First-principles data

According to PET-OMat-S (machine-learned potential), Sc4Ga3Si5 (scandium gallium silicide) (space group No. 8) has an atomic volume of 17.4 Å³/atom.
At the r2SCAN meta-GGA level, Pd3Si (palladium silicide) (space group No. 221) (constrained to the Ni3Si lattice) (remark: without LO-TO splitting) shows a highest phonon wavenumber at q = 0 (without LO–TO splitting) of 448 cm-1.
According to r2SCAN meta-GGA, A15 Mo3Si (constrained to the Ti3Si lattice) has a lowest ω_opt(Γ) (< 0 if imaginary) of 132.4 cm-1.
At the rVV10 level, Pb4MgSe5 (lead magnesium selenide) (space group No. 166) shows a calculated E_gap of 0.23 eV.
According to r2SCAN meta-GGA, Na2CdBr4 (sodium cadmium bromide) (space group No. 65) (remark: doubtful) has a hole effective mass (harmonic mean over directions) of 2.065 m_e.
According to r2SCAN meta-GGA, MgTiIrIn (space group F-43m) has an effective mass of electrons of 1.98 m_e.
According to HSE06+D3(BJ), Mo2Se3Te (space group No. 187) has a lowest ω_opt(Γ) (< 0 if imaginary) of 24.41 cm-1.
According to SevenNet-l3i5 (machine-learned potential), TiCu2Ge (titanium copper germanide) (space group No. 123) (remark: without LO-TO splitting) has a highest phonon wavenumber at q = 0 (without LO–TO splitting) of 239 cm-1.
At the DFT (PBEsol) level, KErTe2 (potassium erbium telluride) (space group No. 166) (remark: without LO-TO splitting) shows a highest phonon wavenumber at q = 0 (without LO–TO splitting) of 132 cm-1.
According to r2SCAN meta-GGA, the Co-Pt compound CoPt3 (space group No. 221) (ε_biax = -3% in the (001) plane) has an atomic volume of 14.1 Å³/atom. Experimentally, unstrained CoPt3 (Pm-3m) has a volume of 14.06 Å³/atom (diffraction).
At the r2SCAN meta-GGA level, the Co-Cu compound Co3Cu (space group No. 123) shows a mass density of 9.058 g/cc, an average nearest-neighbor distance of 2.466 Å, a lattice parameter a of 2.491 Å, a c lattice constant of 7.099 Å and a Co-site bond length averaged over the 12 nearest neighbours of 2.488 Å.
According to AM05, LuSc2InN (lutetium scandium indium nitride) (space group No. 123) has a formation energy per atom of -1.22 eV/atom.
According to r2SCAN meta-GGA, Sc2CuAgSe4 (scandium copper silver selenide) (space group No. 8) (1.5 GPa) has a lattice parameter a of 14.72 Å, a unit cell dimension b of 3.915 Å, a c lattice constant of 6.730 Å, a mass density of 5.522 g/cc, an average nearest-neighbor distance of 2.545 Å and a minimum first-shell coordination distance d_min of Se of 2.450 Å.
At the DFT (PBEsol) level, GaB4As3PSb (space group No. 1) shows an atomic volume of 15.4 Å³/atom.
According to r2SCAN meta-GGA, the Hf-Zr-Cu compound HfZrCu (space group No. 123) (remark: doubtful: the average over energy may be far from the value at the Fermi level itself, and can even change the other way) has a N(E) within ~0.2 eV of EF of 0.515 states/eV per atom.
According to HSE06 hybrid DFT, the Y-Ti-Al compound YTi3Al8 (space group No. 160) has a formation energy per atom of -0.38 eV/atom.